Calculated properties

| crystal | space group | case | theory | remark | calculated direct band gap [eV] | lab value |
|---|---|---|---|---|---|---|
| STO (SrTiO3) | Amm2, no. 38 | - | r²SCAN | - | 2.876 | SrTiO3 (cubic perovskite, Pm-3m): smallest direct gap 3.77 eV (single crystal, 300 K, spectroscopic ellipsometry) |
| hexagonal sodium antimonide | - | -0.75% biaxial strain in the (0001) plane | WC | - | 0.471 | unstrained Na3Sb (α, P63/mmc): band gap 1.1 eV |
| PbSb4Te7 | P-3m1 | - | LDA | doubtful: the gap is so narrow that the bands may be crossed or inverted | 0.030 | - |
| NaScO2 | I41/amd | - | r²SCAN0 | - | 6.462 | - |
| gallium selenide (GaSe) | C2/m, no. 12 | - | HSE06@PBE | - | 2.166 | GaSe (phase not stated): smallest direct gap 2.0 eV (single crystal, 298 K, E0 reflection peak at zone centre, same for both polarizations) |
| In6O12Te | R-3, no. 148 | - | SCAN | - | 1.788 | - |
| S4SnTi | P-3m1, no. 164 | +0.8% biaxial strain in the (0001) plane | GW (G₀W₀@PBE) | - | 1.521 | - |
| GeSi3 | R3m, no. 160 | +0.75% biaxial strain in the (0001) plane | HSE06@PBE | - | 1.583 | - |
| AlAsIn2P2 | P3m1, no. 156 | - | PBEsol+D3(BJ) | - | 0.765 | - |
| MoS2Te2W | Cm, no. 8 | - | HSE06@PBE | - | 1.501 | - |
| cubic hafnia | - | - | PBE0@PBE | - | 6.391 | HfO2 (monoclinic, P21/c): smallest direct gap 5.61 eV (powder, 300 K, diffuse reflectance) |
| BaO6SrZr2 | P4/mmm, no. 123 | - | GGA-PBE | - | 3.498 | - |
| PbZrO3 | Amm2 | -1.6% uniaxial strain along [100] | GGA-PBEsol | - | 2.878 | - |
| C2O6Sn | C2, no. 5 | - | HSE06+D3(BJ)-ATM | - | 5.223 | - |
| Ge2KO3Rb | R-3m, no. 166 | - | HSE06@PBE | - | 1.964 | - |
| zinc oxide (ZnO) | F-43m, no. 216 | - | GGA-PBEsol | - | 0.579 | band gap 3.27 eV (zinc blende) |
| O8SiWY2 | I-4, no. 82 | +1% uniaxial strain along [001] | GGA-PBE | - | 2.967 | - |
| MoO6W | - | free-standing 2D crystal | HSEsol | - | 3.411 | - |
| LuNaSSe | I4_1md, no. 109 | +1% uniaxial strain along [110] | PBE+D3 | - | 1.966 | - |
| CuLaO2 | R-3m, no. 166 | on the lattice of YCuO2 | WC | - | 2.511 | - |
| Mg3Cd5O8 | Pm | - | mBJ | - | 1.932 | - |
| BiKO6TiZr | Cm, no. 8 | - | PBE0 | - | 5.295 | - |
| rorisite (CaClF) | P4/nmm, no. 129 | on the lattice of SrFCl | GGA-PBE | - | 5.202 | - |
| As4Ba4MgZn | I222, no. 23 | -2.25% biaxial strain in the (001) plane | HSE06@PBE | doubtful: the step to a band edge, which was taken from another method's bands, may not hold here | 1.364 | - |